Simulation summary

Crystal  Symmetry  Case  Theory  Remark  Result  observed
PdCu2Zn2  R-3m  -  r²SCAN  -  volume 13.0 Å³/atom  -
N-Nb2O5  C2/m  -2% biaxial strain in the (001) plane  r²SCAN  -  volume 13.7 Å³/atom  unstrained Nb2O5 (C2/c): volume 11.91 Å³/atom (diffraction)
Pd2Ge3  P63/mmc  -  rMS-RPBEl  -  volume 17.5 Å³/atom  -
YRh2GaGe  P4/nmm  on the lattice of YRh2GaSi  MVS  -  density of states within about 0.2 eV of the Fermi level 0.583 states/eV per atom  -
cinnabar-type HgSe  -  under an applied pressure of 0.5 GPa  HSE  -  calculated band gap 1.37 eV  HgSe (F-43m) at ambient pressure: band gap 0.0 eV (zero-gap material)
SiC  P3m1  -  HSE  -  volume 10.3 Å³/atom  SiC (R3m): volume 10.34 Å³/atom (diffraction)
alpha-B  R-3m  +0.8% uniaxial strain along [11-20]  MACE-MPA-0 (machine-learned potential)  -  energy relative to the unstrained cell 0.360 meV/atom; uniaxial stress, positive in tension 1.998 GPa  -
Ca2AgBiS4  P2/m  on the lattice of Ca2AgBiSe4  HSE  -  calculated band gap 1.97 eV  -
Zr2CoPd3Ge3  Amm2, No. 38  -  PBEsol+DMFT  -  calculated band gap 0.00 eV  -
Y2Hf3N4  P-3m1, No. 164  -  GGA-PBEsol  -  volume 13.8 Å³/atom  -
Y2ScInN4  C2/m, No. 12  -  GGA-PBEsol  -  shear modulus (Hill average) 108.9 GPa; Young's modulus (Hill average) 271.6 GPa; Poisson's ratio (Hill average) 0.247; longitudinal speed of sound in a polycrystal 7.208 km/s; transverse speed of sound in a polycrystal 4.175 km/s  -
MnFe6  C2/m, No. 12  -  PBEsol+DMFT  not the ground state  largest lasting moment of a d shell in the paramagnet 0.657 μB; largest instantaneous moment of a d shell 2.139 μB; mass enhancement of the quasiparticles 1.874  -
C18H10Cl2O2S2  P-1, No. 2  -  TASK  doubtful  mean electron mass 6.40 m_e  -
Cu6GaSb  Pmm2, No. 25  [001]–[100] shear strain: +6.75%  GGA-PBEsol  -  density of states within about 0.2 eV of the Fermi level 0.270 states/eV per atom; energy relative to the unstrained cell 9.839 meV/atom; shear stress 3.678 GPa  -
Pt2Ni3CoAl6  Amm2  -  GGA-PBEsol  -  density of states within about 0.4 eV of the Fermi level 0.469 states/eV per atom; spin polarisation near the Fermi level -1.50 %; largest spin moment on one atom 0.356 μB  -
YZrSbO6  P312  -  HSE  -  calculated smallest direct gap 4.978 eV  -
TaSn2S3Se3  P3m1, No. 156  in the TaPt2S3Se3 lattice  r²SCAN+D3(BJ)  -  density of states within about 0.2 eV of the Fermi level 0.218 states/eV per atom  -
Sn2Ge5Se3Te4  Cm, No. 8  ε_biax = +3% in the (100) plane, all other strains zero  r²SCAN  -  energy relative to the unstrained cell 13.45 meV/atom; mean in-plane stress, positive in tension 2.405 GPa  -
Sc5Ag4In  P4/mmm, No. 123  ε_biax = +2.25% in the (001) plane, all other strains zero  TPSS  -  density of states within about 0.2 eV of the Fermi level 0.910 states/eV per atom  -
Zn2VSe4  I-4  +2.4% biaxial strain in the (001) plane  r²SCAN  -  volume 24.8 Å³/atom  -
Ba2RuCdO6  Fm-3m  on the lattice of Ba2RuZnO6  LAK  -  density of states within about 0.2 eV of the Fermi level 0.516 states/eV per atom; spin polarisation near the Fermi level 100 %; largest spin moment on one atom 1.523 μB  -
NpOI  P4/nmm  -  LDA+U  -  volume 23.8 Å³/atom  volume 25.14 Å³/atom (diffraction)
Sr2Mg2ZnHg3Si4  Pm  -  HSE  -  calculated band gap 0.00 eV  -
Ta2Pt3  Immm, No. 71  -  DFT-LDA  doubtful: it includes the strain energy of another functional's geometry  energy of formation -0.71 eV/atom  -
Sr2IrInO6  C2/m, No. 12  -  r²SCAN-L  -  net moment 0.20 μB/atom  -
LaIrAg  Imma, No. 74  in the LaIrCu lattice  HSE  -  calculated band gap 0.00 eV  -
Ti8CoZn3  P4/mmm  +4.5% shear strain between [110] and [001]  r²SCAN  -  density of states within about 0.4 eV of the Fermi level 0.761 states/eV per atom; spin polarisation near the Fermi level 1.73 %; largest spin moment on one atom 1.202 μB; energy relative to the unstrained cell 11.17 meV/atom; shear stress 5.045 GPa  -
BaSrScRuO6  F-43m, No. 216  -  BLYP  not the ground state  net moment 0.29 μB/atom  -
Ga4AlAs3Sb2  Imm2, No. 44  ε_biax = -0.75% in the (100) plane  GGA-PBEsol  -  volume 24.7 Å³/atom  -
ZrSn2S4Se2  C2/m, No. 12  -  PET-OMAD-S (machine-learned potential)  doubtful: it includes the strain energy of another functional's geometry  energy of formation -0.71 eV/atom  -
CdGeI4  C2/m, No. 12  -  rev-vdW-DF2  -  bulk modulus 17 GPa  -
Ti2Br5Cl  Amm2, No. 38  in the Zr2Br5Cl lattice  r²SCAN  -  largest spin moment on one atom 0.874 μB  -